Calculated properties

WReSSe3, ultrathin sheet, +1.5% biaxial strain in its plane / PBEsol / density of states within about 0.2 eV of the Fermi energy: 0.451 states/eV per atom / E_strain: 4.667 meV atom⁻¹ / average in-plane stress σ2D (+ tensile, − compressive): 1.676 N/m
HgZn (P-6m2) / PBE / lowest zone-centre optic mode frequency (negative when imaginary): 95.15 cm-1
Cu2ZnSnO4 (P4mm), at 1 GPa / r2SCAN+D3(BJ) / lattice parameter a: 3.819 angstrom / unit-cell edge length c: 7.256 angstrom / crystallographic density Dx: 5.888 g/cm^3 / avg. NN distance rNN: 1.978 angstrom / distance from zinc to the closest atom in its first coordination shell: 1.978 angstrom / maximum first-shell bond length around zinc: 1.978 angstrom
ScYAl2O6 (P-3m1) / MACE-MPA-0+D3(BJ) (machine-learned potential) / lowest zone-centre optic mode frequency (negative when imaginary): 122.5 cm-1
HfTiO4 (I41md) / PBEsol / harmonic average of the effective mass of holes over crystal directions: 2.217 m0
NaBiTi2O6 (P4mm), at 4 GPa / GLLB-SC / harmonic average of the effective mass of holes over crystal directions: 0.583 m0
Cr4MoN5 (P-6m2) / PBE / density of states within about 0.2 eV of the Fermi energy: 0.692 states/eV per atom
Au4MgGe (P-6m2) / SevenNet-l3i5 (machine-learned potential) / second-order elastic constant C44: 2.44 GPa / Poisson's ratio νH in the Hill approximation: 0.475
ScGe2SbS5, ultrathin sheet / PW91 / calculated energy band gap: 0.90 eV
GaSbSTe2, ultrathin sheet / HSE03 / calculated energy band gap: 0.65 eV
BaSrTi2O6 (P4/mmm) / LDA / calculated energy band gap: 1.69 eV; vs lab value: Ba0.5Sr0.5TiO3 (alloy, Pm-3m): optical gap = 3.2 eV (film, spin-coated at 8000 rpm on Si, annealed at 850 C, Tauc plot from reflectance)
Sn7Si5 (P3m1) / PBEsol / density of states within about 0.4 eV of the Fermi energy: 0.138 states/eV per atom
MgCd2ZnO4 (P3m1) / PBEsol / lattice parameter a: 3.389 angstrom / unit-cell edge length c: 11.25 angstrom / crystallographic density Dx: 5.619 g/cm^3 / avg. NN distance rNN: 2.022 angstrom
CoCuAl (I4mm) / PBE (remark: doubtful) / density of states within about 0.2 eV of the Fermi energy: 0.453 states/eV per atom
Nb (Im-3m), +1.5% biaxial strain in the (001) plane / PBEsol / average volume per atom: 17.7 Å^3/atom; vs lab value: unstrained Nb (Im-3m): volume = 17.98 Å³/atom (diffraction)
RuCu4Al10 (R-3m) / PBEsol / average volume per atom: 15.9 Å^3/atom